| crystal | symmetry | functional | unit cell dimension a [Å] | b-axis lattice constant [Å] | c-axis length [Å] | calculated density [g/cm3] | average nearest-neighbor distance ⟨dNN⟩ [Å] | angle β between the conventional lattice vectors a and c [°] | expt. |
|---|---|---|---|---|---|---|---|---|---|
| gadolinium metaborate | C2/c, no. 15 | PBEsol | 9.644 | 8.012 | 6.210 | 4.886 | 1.470 | 126.0 | b = 8.023 Å (single crystal, single-crystal X-ray diffraction, on the paper's own axes) |